Calculated properties

Mg6La4LiAg (Fmm2) was studied in hybrid DFT (HSE06), where its volume equals 27.6 Å³/atom. NaAcPb2Se4 (I4/mmm) was studied in hybrid DFT (HSE06), where its calculated band gap equals 1.33 eV. NaLi2S9 (Imm2) was studied in DFT (r2SCAN), where its formation energy equals -0.52 eV/atom. In experiments on unstrained Fe3Ge (Pm-3m), the ordered moment is 2.2 μB (for Fe, magnetization and Mossbauer spectroscopy). Within DFT-LDA, Fe3Ge (Fm-3m) (+3% biaxial strain in the (110) plane) is found to have a density of states within about 0.2 eV of the Fermi level of 0.901 states/eV per atom, a mean Fermi velocity of 2.587 10⁵ m/s, a spin polarisation near the Fermi level of -26.27 % and a largest spin moment on one atom of 2.518 μB. Within SevenNet-l3i5 (machine-learned potential), SrIn2SnO6 (R3) is found to have a formation energy of -1.85 eV/atom. Within DFT (r2SCAN), A15 Ta3Au (Pm-3n) (+0.5% biaxial strain in the (001) plane) (remark: without LO-TO splitting) is found to have a highest zone-center phonon frequency of 224 cm-1. cubic Mn2RuSn (F-43m) ((111) biaxial strain, ε = -1.5%) was studied in SevenNet-l3i5 (machine-learned potential), where its energy relative to the unstrained cell equals 2.125 meV/atom and its mean in-plane stress, positive in tension equals -1.540 GPa. MgCdIn4O8 (F-43m) was studied in PET-MAD-S 1.6 (machine-learned potential) (remark: without LO-TO splitting), where its highest zone-center phonon frequency equals 621 cm-1. Within DFT (r2SCAN), CaPd2GeSi (I4mm) is found to have a resistivity times mean free path, ρλ (along c) of 11.70 10⁻¹⁶ Ω m². Within hybrid DFT (HSE06), TiNbMoCu (F-43m) ((001) biaxial strain, ε = -1%) (remark: without LO-TO splitting) is found to have a highest zone-center phonon frequency of 242 cm-1. Co6ZnGaSn4 (P6/mmm) was studied in hybrid DFT (HSE06) (remark: doubtful; without LO-TO splitting), where its highest zone-center phonon frequency equals 270 cm-1. YPd2Si2 (I4/mmm) (on the lattice of ZrPd2Si2) was studied in DFT-LDA, where its density of states within about 0.2 eV of the Fermi level equals 0.536 states/eV per atom. Within DFT (r2SCAN), HfNb2Ru3N6 (P312) is found to have a volume of 10.4 Å³/atom. Ta3Nb2Ag (P4/mmm) was studied in SevenNet-l3i5 (machine-learned potential) (remark: doubtful: it relaxed to a cell whose proportions differ from the given one's by over 8%; without LO-TO splitting), where its highest zone-center phonon frequency equals 195 cm-1. Within SCAN+rVV10, BaLaNO (R3m) is found to have a formation energy of -2.23 eV/atom. Within HISS, palmierite-type Ba3Nb2O8 (R-3m) is found to have a calculated band gap of 6.91 eV.